When a sheet of CuBr2 is calculated with GGA-PBEsol, the largest on-site spin moment is 0.000 μB. When SrZnVO4 in I4mm is calculated with GGA-PBE, the cell volume per atom is 13 Å3/atom. We ran GGA-PBEsol on delafossite CuRhO2 in R-3m, No. 166 and found that its cell volume per atom is 12 Å3/atom. Experimentally, CuRhO2 (R-3m) has a volume of 11.71 Å³/atom (diffraction). When CrCl3 in P3212, No. 153 is calculated with LDA, the magnetic moment per atom is 0.8 μB/atom. Experimentally, CrCl3 (R-3) has a saturation moment per atom of 0.72 μB (in a saturating field, magnetometry). When pre-perovskite PbTiO3 in I4/m, No. 87 (uniaxial [110] strain of +2%) is calculated with MACE-MPA-0 (machine-learned potential), the cell volume per atom is 16 Å3/atom. Measurements on unstrained PbTiO3 (I4/m) find a volume of 14.65 Å³/atom (293 K, diffraction). We ran PBE+D3 on Li8PbO6 in R-3, No. 148 (under +4.5% shear between [1-100] and [0001]) and found that its me* is 0.68 mₑ. When monoclinic wolframite ScNbO4 is calculated with r²SCAN, the distance from O to its farthest first-shell neighbor is 2.199 Å. When KNi2Se2 in I4/mmm, No. 139 (+2% biaxial strain parallel to (001)) is calculated with PET-MAD-S 1.6 (machine-learned potential) (remark: without LO-TO splitting), the highest phonon wavenumber at q = 0 (without LO–TO splitting) is 215 cm⁻¹. We ran PET-MAD-S 1.6 (machine-learned potential) on cubic Laves phase NaAu2 (-1% biaxial strain parallel to (001)) and found that its lowest zone-center optical phonon frequency (negative if imaginary) is 63.36 cm⁻¹. We ran GGA-PBE on Fe3CoNi2 in P4/mmm, No. 123 (+2% biaxial strain parallel to (001)) and found that its lattice parameter along the a axis is 2.568 Å, its unit cell dimension c is 10.43 Å, its crystal density is 8.303 g/cm3, its nearest-neighbor distance averaged over all atoms is 2.510 Å, its shortest Ni nearest-neighbour distance is 2.518 Å and its distance from Ni to its farthest first-shell neighbor is 2.568 Å. When Ti3NbO8 in P2/m, No. 10 is calculated with MACE-MPA-0 (machine-learned potential), the cell volume per atom is 11 Å3/atom. When GeSi7 in P-4m2, No. 115 (-3% biaxial strain parallel to (001)) is calculated with LDA, the energy difference ΔE with respect to the unstrained lattice is 19.69 meV/atom and the mean biaxial stress (tension positive) is -5.393 GPa.